compound & space group & case & functional & remark & result & experiment \\
\hline
orthorhombic Pb5SnSe6 & Amm2 & - & r2SCAN+rVV10 & - & average electron effective mass 0.19 mₑ & - \\
tetragonal Ti4IrCo & P4/mmm & - & r2SCAN & - & a 3.034 Å; lattice parameter c 9.686 Å; volumetric mass density 8.245 g/cc; mean NN distance 2.640 Å; closest atom–atom distance 2.605 Å & - \\
Ta2Pd9Ga & P4/mmm & neutral Pd vacancy (site 4 of 4), 24-atom cell & PBEsol & - & N(E) within ~0.4 eV of EF 0.627 states/eV per atom & - \\
tetragonal GdScGe & I4/mmm & - & PBEsol & - & a 4.193 Å; lattice parameter c 15.55 Å; volumetric mass density 6.678 g/cc; mean NN distance 2.930 Å; closest atom–atom distance 2.868 Å & a = 4.256, c = 15.524 Å (powder X-ray diffraction) \\
rhombohedral Sr8Ir4CoPt3 & R3m & - & PBEsol+DMFT & - & maximum PM-phase persistent d-shell moment 1.346 μB; highest instantaneous on-site magnetic moment of the d electrons 1.722 μB & - \\
trigonal HfTaSnSe6 & P3m1 & niobium-for-tantalum substitution (Nb_Ta), 1 in 4 & LDA & - & N(E) within ~0.4 eV of EF 0.276 states/eV per atom & - \\
tetragonal BaCuAlSi2 & I-4m2 & (100) facet, 4.3 Å film & PBEsol & - & work function Φ 3.2 eV & - \\
Pb6S5 & C2/m & (110) surface, 17.6 Å film & r2SCAN & - & surface energy σ 0.3 J m⁻² & - \\
GeTiTe3 & R-3 & sheet, 1 layer & LDA & doubtful & work function Φ 4.7 eV & - \\
tetragonal RuIrCo & I4mm & neutral cobalt-on-ruthenium antisite defect (Co_Ru), 27-atom cell & PBEsol+DMFT & - & maximum PM-phase persistent d-shell moment 0.501 μB; highest instantaneous on-site magnetic moment of the d electrons 1.586 μB & - \\
cubic HoOH & F-43m & - & r2SCAN & - & formation energy -2.5 eV/atom & - \\
Y2Sc2Ge2N & I4/mmm & - & mBEEF & - & N(E) within ~0.4 eV of EF 0.604 states/eV per atom & - \\
Cd2InSbO6 & R3 & neutral O interstitial, 30-atom cell, from the pure elements & HSE06 & doubtful: it includes the strain energy of another functional's geometry & energy of formation 1.9 eV & - \\
orthorhombic Ti3Mo2Si3 & Amm2 & tin-for-silicon substitution (Sn_Si) (site 4 of 4), 16.7% Sn & PBEsol & - & N(E) within ~0.4 eV of EF 0.737 states/eV per atom & - \\
BaZn & - & film, in (110) orientation,, about 11 Å thick, with Ca for the outermost Ba & HSE06 & doubtful & work function Φ 3.0 eV & - \\
tetragonal Ti4NbGe3 & I4/mcm & (101) facet, 6.8 Å film & PBEsol & - & work function Φ 3.8 eV & - \\
Cu4P3Se4 & P-1 & S substituting for P (site 2 of 3), 1 in 12 & r2SCAN & - & net spin magnetic moment per cell 1 μB; maximum site-projected spin moment 0.389 μB & - \\
Ca4Al2N & I41/amd & (110) surface, 8.5 Å film & TM & - & calculated band gap 0.0 eV & - \\
Zr4N5 & - & film, in (100) orientation,, about 11 Å thick, with O for the outermost N & HSE06 & - & work function Φ 1.5 eV & - \\
trigonal BaHfAs2O8 & P-3 & bismuth-for-arsenic substitution (Bi_As), 25% Bi & r2SCAN & - & calculated HOMO-LUMO gap 2.251 eV & - \\
triclinic MnBi2Te4 & P-1 & neutral bismuth vacancy defect (Vac_Bi) (7-fold site), 28-atom cell & PBEsol & not the ground state & net spin magnetic moment per cell 17 μB; maximum site-projected spin moment 4.074 μB & - \\
orthorhombic Mg3Y2Co2 & Cmmm & neutral yttrium-on-cobalt antisite defect (Y_Co), 35-atom cell, from the pure elements & r2SCAN+rVV10 & doubtful: it includes the strain energy of another functional's geometry & energy of formation 0.4 eV & - \\
hexagonal Ca3CuIn3Si2 & P-62m & - & PET-OMat-S (machine-learned potential) & without LO-TO splitting & highest-frequency Γ mode without LO–TO splitting 251 cm⁻¹ & - \\
Ti2GaC MAX phase & P63/mmc & silver-for-titanium substitution (Ag_Ti), 1 in 16 & PBEsol & - & substitution energy 4.0 eV & - \\
orthorhombic TiTaMo2 & Cmcm & (001) facet, 9.0 Å film & WC & - & calculated band gap 0.0 eV & - \\
monoclinic ordered W0.5Mo0.5O3 & Pm & two-dimensional crystal, 2 layers & r2SCAN+rVV10 & doubtful & electron affinity χ 7.0 eV & - \\
trigonal ordered Sn0.25Ge0.6875Si0.0625 & P3m1 & neutral germanium vacancy defect (Vac_Ge) (site 9 of 11), 48-atom cell & HSE03 & doubtful: a label or description may not fit the structure that was computed & N(E) within ~0.4 eV of EF 0.140 states/eV per atom & - \\
Hf2NbCN2 & I4mm & (110) surface, 9.0 Å film & HSE06 & - & work function Φ 2.6 eV & - \\
tetragonal Ag2Cu2TiS4 & I-42m & phosphorus-for-sulfur substitution (P_S), 1 in 16 & r2SCAN & - & a 5.536 Å; lattice parameter c 11.67 Å; doped-site bond distance d_avg, averaged over the 5 nearest neighbours 2.352 Å; volume change per atom 0.065 % & - \\
triclinic SrMg11Ni & P-1 & neutral magnesium vacancy defect (Vac_Mg) (next to 10 Mg), 26-atom cell & PBEsol & - & N(E) within ~0.4 eV of EF 0.541 states/eV per atom & - \\
orthorhombic ordered Cs0.75Rb0.25BrF & Amm2 & - & r2SCAN & - & average electron effective mass 1.58 mₑ & - \\
hexagonal Y3NiIn2Ga3 & P-62m & (10-10) facet, 12.3 Å film & PBEsol & - & surface energy σ 1.0 J m⁻² & - \\